In the lab, KMnF4 (P21/c) shows a volume of 14.15 Å³/atom (293 K, diffraction). We ran r²SCAN+U+rVV10 on monoclinic KMnF4 [C2/m] and found that its volume is 14.6 Å³ per atom.
We ran DFT (PBEsol) on monoclinic CsAuS3 [P2_1/m] and found that its volume is 28.4 Å³ per atom.
When orthorhombic ZrNbTe2I2 [Imm2] is calculated with r²SCAN+rVV10, the volume is 30.9 Å³ per atom.
We ran DFT (PBE) on Na3Mn4O8 [C2/m] and found that its volume is 10.9 Å³ per atom.
We ran DFT (r2SCAN) on monoclinic CsHP2O6 [C2] and found that its volume is 15.6 Å³ per atom.
We ran DFT (r2SCAN) on W2NiC2 [I4/mmm] (no spin) and found that its volume is 10.9 Å³ per atom.
In the lab, AgInSe2 (I-42d) shows a volume of 27.27 Å³/atom (diffraction). We ran r²SCAN+rVV10 on orthorhombic AgInSe2 [Ibam] and found that its volume is 24.5 Å³ per atom.
When Rb2TcI6 [I4/m] is calculated with r²SCAN+rVV10, the volume is 39.5 Å³ per atom.
We ran DFT (r2SCAN) on rhombohedral Ag7ZrF15 [R3m] and found that its volume is 14.5 Å³ per atom.
When cubic Cs2PbPdCl6 [Fm-3m] is calculated with r²SCANh, the volume is 30.4 Å³ per atom.
Measurements on PbSe (Fm-3m) find a volume of 28.71 Å³/atom (diffraction). We ran DFT (r2SCAN) on rocksalt PbSe [Fm-3m] and found that its volume is 29.5 Å³ per atom.
We ran DFT (PBE) on orthorhombic CsCr2NS2 [Pmm2] and found that its volume is 19.2 Å³ per atom.
We ran DFT (PBE) on Sc3CoAl3Si2 [P-62m] and found that its volume is 16.6 Å³ per atom.
We ran DFT (r2SCAN) on hexagonal MgAgAu [P6_3/mmc] and found that its volume is 17.6 Å³ per atom.
When melilite Sr2CoSi2O7 is calculated with r²SCAN+U, the volume is 13.9 Å³ per atom.
We ran DFT (r2SCAN) on orthorhombic Sc2Ni2AlSi [Pmc2_1] and found that its volume is 15.3 Å³ per atom.
When Os3C4O4Br8 [P-1] is calculated with r²SCAN+rVV10, the volume is 22.2 Å³ per atom.
When orthorhombic CeW4B5 [Cmcm] is calculated with DFT (PBE), the volume is 12.0 Å³ per atom.
When monoclinic CsAs2F7 [C2/m] is calculated with DFT (r2SCAN), the volume is 18.9 Å³ per atom.
When trigonal ScMgIn [P3m1] (NM calculation) is calculated with DFT (r2SCAN), the volume is 22.1 Å³ per atom.
When cubic Ra2AcBiO6 [Fm-3m] is calculated with DFT (r2SCAN), the volume is 18.4 Å³ per atom.
When rhombohedral LuBiO4 [R-3m] is calculated with DFT (PBE), the volume is 12.7 Å³ per atom.
When orthorhombic Lu6MgNi2 [Immm] is calculated with DFT (r2SCAN), the volume is 23.4 Å³ per atom.
When monoclinic LiBeSi3N5 [Cm] is calculated with DFT (r2SCAN), the volume is 9.0 Å³ per atom.